DFT results

DD-r2SCANH with spin-orbit coupling gives trigonal SnGe2O6 (P-31m, no. 162) a calculated VBM–CBM gap of 4.73 eV.

r²SCAN predicts that 1T-PtS2 (P-3m1) has an E_f of -0.45 eV/atom. Measurements on it find a formation enthalpy of -108.8 kJ/mol.

r²SCAN predicts that monoclinic calcium pyroborate (Ca2B2O5) (P2_1/c, no. 14) has an E_f of -3.06 eV/atom. Measurements on Ca2B2O5 (P21/c) find a formation enthalpy of -2734.4 kJ/mol (298 K).

Boltzmann equation in r2SCAN+D4 gives trigonal BiAl2Te2 (P-3m1, no. 164) (temperature: 300) a BTE-calculated mean phonon thermal conductivity κph at 300 K using the r²SCAN functional of 4.23 W/mK.

r²SCAN predicts that hexagonal CeRhSn (P-62m, no. 189) has an E_f of -0.93 eV/atom.

r2SCAN+rVV10 gives orthorhombic In2O2IBr (Pmm2, no. 25) a mean atomic volume of 22.7 A^3/atom.

r2SCAN+rVV10 gives tetragonal KBa2VO5 (I4/mcm, no. 140) an E_f of -2.84 eV/atom.

r2SCAN+rVV10 gives triclinic Tl9SbTe3S3 (P1, no. 1) a total magnetic moment per atom of 0.00 Bohr magnetons per atom.

vdW-DF-cx gives KSbS2 (C2/c) a calculated smallest direct band-gap energy Eg,dir of 1.52 eV. Experimentally, KSbS2 (C2/c) has a band gap of 1.67 eV (polycrystal, 300 K, database entry flagged as not calculated).

r²SCAN gives CaMg2As2 (P-3m1) a calculated VBM–CBM gap of 1.67 eV.

r2SCAN+rVV10 predicts that CsSrPSe4 (Pnma) has a mean atomic volume of 31.4 A^3/atom.

r²SCAN predicts that tetragonal zirconium monohydride (ZrH) (P4/nmm, no. 129) has a total magnetic moment per atom of 0.00 Bohr magnetons per atom.

a calculation of effective masses (r2SCAN on HSE06+D3's structure, without spin-orbit coupling) gives WMo2Te6 (P-6m2) an average effective mass of holes of 1.73 m_e, an electron effective mass for density of states calculations of 1.47 m_e, a minimum directional electron effective mass of 0.43 m_e, a heaviest principal electron mass of 0.46 m_e, an energy separation to the next conduction band at the CBM of 0.48 eV and a valence-band DOS effective mass of 1.87 m_e.

r2SCAN+rVV10 gives Cs2MnGeCl6 (Amm2) a calculated density of 3.62 g/cm3, an energy above the convex hull of competing phases of 15 meV per atom and a crystal binding energy relative to isolated atoms of 3.49 eV/atom.

r²SCAN gives orthorhombic LuAlGeO5 (Pbam, no. 55) a CBM effective mass of 0.47 m_e.

r²SCAN predicts that cubic Li2ZnGa (F-43m, no. 216) has an E_f of -0.33 eV/atom.

r²SCAN gives L12 TiCo3 (Pm-3m) an E_f of -0.16 eV/atom.

DD-r2SCANH with spin-orbit coupling gives Sr2AlSbO6 (Fm-3m) a calculated VBM–CBM gap of 5.65 eV.

Boltzmann equation in PBEsol gives PdAu2O4 (Cmmm) (temperature: 300) an average phonon thermal conductivity at 300 K from Boltzmann transport with the PBEsol functional of 43.74 W/mK.

r²SCAN gives Hf3TiBN3 (Pm-3m) an E_f of -1.60 eV/atom.

PET-MAD, by classical dynamics at 300 K predicts that hexagonal YCuGe (P6_3/mmc, no. 194) (temperature: 1200) has a linear thermal expansion coefficient at 300 K from molecular dynamics with a universal interatomic potential of 10.7 ppm/°C.

r2SCAN+D4 gives ScOAt (Pmmn) an E_f of -2.67 eV/atom.

HSE06 predicts that matlockite lead chlorofluoride has a mean atomic volume of 20.7 A^3/atom. Experiment gives it a volume of 20.40 Å³/atom (diffraction).

r²SCAN predicts that rhombohedral Ce5Sm2O13 (R3m, no. 160) has a static εr of 24.3.

r2SCAN+rVV10 predicts that Au4Sn5 (Imm2) has a solar absorptance of a flat surface of 22 %, a LSPR quality factor −ε′/ε″ (λ = 633 nm) of 1.02, a reflectance R at λ = 633 nm of 76 %, a luminous transmittance in daylight (10 nm film) of 19 %, a ΔR between polarizations at 633 nm of 10 points and an average interband ε2 from 800 to 2500 nm of 64.0.

the Bethe-Salpeter equation (on r2SCAN's bands) predicts that triclinic Hg3Ga2S2Br4 (P-1, no. 2) has a BSE-calculated electron–hole binding energy of the lowest-lying spin-singlet exciton of 0.473 eV, an energy of the first bright exciton relative to the lowest singlet exciton of 0.000 meV, an E(first non-dark singlet) − E(S1) of 0.000 meV, a total oscillator strength of the first bright excitonic transition of 6.95 per nm³, an oscillator strength of the first bright exciton along its strongest polarization direction of 20.9 per nm³ and an E(S1) − E(T1) of 543.0 meV.

r²SCAN gives K2NiF4-type barium orthoplumbate an electron effective mass for density of states calculations of 0.47 m_e, a minimum directional electron effective mass of 0.44 m_e, a heaviest principal electron mass of 0.51 m_e, an energy separation to the next conduction band at the CBM of 3.12 eV, a valence-band DOS effective mass of 7.03 m_e and an effective hole mass mh* along the direction of smallest mass of 1.98 m_e.

HSE06 predicts that Tm2PtO2S2Cl2 (P-3m1) (remark: 4f levels left out) has a calculated smallest direct band-gap energy Eg,dir of 2.44 eV.

r2SCAN, for one domain at 0 K gives orthorhombic Ba2BiVO6 (Cmc2_1, no. 36) an absolute c-axis piezoelectric strain coefficient d33 of 2.2 pC/N.

r²SCAN predicts that trigonal ThSn2O6 (P-31m, no. 162) has a calculated density of 7.50 g/cm3, an energy above the convex hull of competing phases of 76 meV per atom and a crystal binding energy relative to isolated atoms of 5.85 eV/atom.

PBE+U predicts that orthorhombic LiNiF3 (Imm2, no. 44) has a wavenumber of the strongest IR band of 306 cm-1, a maximum IR mode intensity of 309 km/mol per formula unit, a total IR intensity per unit volume of 23.22 km/mol per Å³, a relative contribution of the strongest band to the total infrared intensity of 24 % and a highest Γ-point phonon frequency without LO–TO splitting of 426 cm-1.

r2SCAN, from the Fermi surface predicts that orthorhombic Y3Co3Si7 (Amm2, no. 38) has a direction-averaged plasma frequency of 3.43 eV.